Simulation summary

Calculations on the BiGaGe₂ (110) surface (I4̄2d) (6.4 Å film) with HSEsol yield a calculated electronic band gap of 0.00 eV.
Calculations on the Co₂Fe₇ (101̄0) surface (P3̄m1) (3.4 Å film) with HSE03 yield a calculated electronic band gap of 0.00 eV.
With PBEsol, we obtain for CuHf₅Zn₄ (P4/mmm) a calculated electronic band gap of 0.00 eV.
With PBEsol+DMFT, we obtain for the NbO₄Zr (110) surface (I4₁md) (4.8 Å film) a calculated electronic band gap of 0.00 eV.
Calculations on BiO₆PbSb (P312) with PBEsol yield a calculated electronic band gap of 0.81 eV.
Calculations on the ordered Mg₀.₂Hg₀.₄Zn₀.₄Te (100) surface (I4̄m2) (4.5 Å film) with HSE06 yield a calculated electronic band gap of 2.24 eV.
With HISS+SOC, we obtain for the Al₃RhRu₂ (110) surface (P4/mmm) (8.4 Å film) a calculated electronic band gap of 0.00 eV.
With PBEsol, we obtain for In₄NbRh₅ (P4/mmm) a calculated electronic band gap of 0.00 eV.
Calculations on the FeNiPd (100) surface (I4mm) (6.5 Å film) with HSE06 yield a calculated electronic band gap of 0.00 eV.
With SCAN+rVV10, we obtain for In₃NPSb (Cm) a calculated electronic band gap of 0.00 eV.
Calculations on La5Bi4Sb (Immm) with vdW-DF-C09 yield a calculated electronic band gap of 0.00 eV.
With HSE06, we obtain for the (100) surface of CaFeCoC2 (I-4m2) (10.2 Å film) a calculated electronic band gap of 0.00 eV.
Calculations on Ba2RhAgN (P4/mmm) with HSE06 yield a calculated electronic band gap of 0.00 eV.
Calculations on a film, in (101) orientation, of Sb₃Ti₅ (about 7 Å thick, with Hf for the outermost Ti) with HSE06 yield a calculated electronic band gap of 0.00 eV.
Calculations on Cd4ZnHg3Se4Te4 (Cm) with HSE06 yield a calculated electronic band gap of 0.34 eV.
Calculations on a two-dimensional structure of F₂O₂U (R3̄m) (2 layers) with HISS yield a calculated electronic band gap of 6.47 eV.
Experimentally, In2S4Zn (hexagonal layered, P63mc) has a band gap of 2.88 eV (few layers, 20 layers, optical absorption). With vdW-DF3-opt2, we obtain for a two-dimensional structure of In₂S₄Zn (R3m) (1 layer) a calculated electronic band gap of 0.00 eV.
Calculations on Ga₂In₃N₆Sc (Pmm2) with HSE06 yield a calculated electronic band gap of 1.82 eV.
Calculations on Al₄Ga₂Sr (Pmm2) with optB88-vdW yield a calculated electronic band gap of 0.00 eV.
With HISS, we obtain for the Nb₂Ni (101) surface (I4/mcm) (11.4 Å film) a calculated electronic band gap of 0.00 eV.
Calculations on the (100) surface of In4GaP4As (I-4m2) (8.2 Å film) with vdW-DF2 yield a calculated electronic band gap of 0.93 eV.
With HSE06, we obtain for RhCo2NiAl4 (R-3m) a calculated electronic band gap of 0.00 eV.
With HSE06, we obtain for F₆Mn₂Sr (P3̄1m) a calculated electronic band gap of 4.65 eV.
Calculations on the N₃WY (010) surface (Pmc2₁) (11.8 Å film) with TASK yield a calculated electronic band gap of 2.19 eV.